ZnHBF4 [C2/c] was studied in HSE06+D3, where its cell volume per atom equals 12 Å^3/atom. AgYS2 [P3121] (spin-unpolarized) was studied in r2SCAN meta-GGA, where its cell volume per atom equals 22 Å^3/atom. Ta3Pb2CsO10 [P4/mmm] was studied in HSE06 hybrid DFT, where its cell volume per atom equals 15 Å^3/atom. SiClF2 [P21/c] was studied in r2SCAN+rVV10, where its cell volume per atom equals 19 Å^3/atom. Within r2SCAN meta-GGA, NbCoP2 [P63/mmc] is found to have a cell volume per atom of 14 Å^3/atom. Within r2SCAN+rVV10, Tl3SO4F [P-43m] is found to have a cell volume per atom of 19 Å^3/atom. Within r2SCAN+rVV10, ZrCuNaTe3 [Cmcm] is found to have a cell volume per atom of 26 Å^3/atom. Within r2SCAN meta-GGA, CuLaSi [P63/mmc] is found to have a cell volume per atom of 22 Å^3/atom. When it is measured, the volume is 21.41 Å³/atom (diffraction). Sb2OSe2 [C2] was studied in vdW-DF-cx, where its cell volume per atom equals 23 Å^3/atom. Within r2SCAN+rVV10, SnZnPt [R-3m] is found to have a cell volume per atom of 19 Å^3/atom. cubic strontium magnesium tungstate was studied in r2SCAN meta-GGA, where its cell volume per atom equals 12 Å^3/atom. lanthanum monosilicide [Cmcm] was studied in r2SCAN meta-GGA, where its cell volume per atom equals 26 Å^3/atom. In the lab, LaSi (Pnma) shows a volume of 25.16 Å³/atom (diffraction).